{"compound": "LaYFe2Si2", "space_group": "P4mm", "method": "r²SCAN", "V/N [A^3/atom]": 19.5}
{"compound": "CaYPd5Si2", "space_group": "P4/mmm", "method": "r²SCAN", "V/N [A^3/atom]": 17.1}
{"compound": "LuPS4", "space_group": "P-1", "method": "r2SCAN+rVV10", "V/N [A^3/atom]": 22.9, "experiment": "LuPS4 (P21/c): volume 22.95 Å³/atom (diffraction)"}
{"compound": "K3Ag2HgF9", "space_group": "C2/m", "method": "r²SCAN", "V/N [A^3/atom]": 16.6}
{"compound": "Sc4IrPd2Ag", "space_group": "R-3m", "method": "r²SCAN", "V/N [A^3/atom]": 18.0}
{"compound": "Ru2MoAl", "space_group": "P4/mmm", "method": "r²SCAN", "V/N [A^3/atom]": 13.9}
{"compound": "CaSn2Te3", "space_group": "Immm", "method": "r2SCAN+rVV10", "V/N [A^3/atom]": 32.1}
{"compound": "RbOsCl2F6", "space_group": "Pmmn", "method": "r2SCAN+rVV10", "V/N [A^3/atom]": 19.5}
{"compound": "Cs3NpSb2Te6", "space_group": "C2/m", "method": "r2SCAN+rVV10", "V/N [A^3/atom]": 39.7}
{"compound": "Y3Ir4Ge13", "space_group": "Pm-3n", "method": "r²SCAN", "V/N [A^3/atom]": 18.1}
{"compound": "La3AmZr4O14", "space_group": "R-3m", "method": "r²SCAN", "V/N [A^3/atom]": 14.2}
{"compound": "PdGaO2", "space_group": "R-3m", "method": "r²SCAN", "V/N [A^3/atom]": 11.3}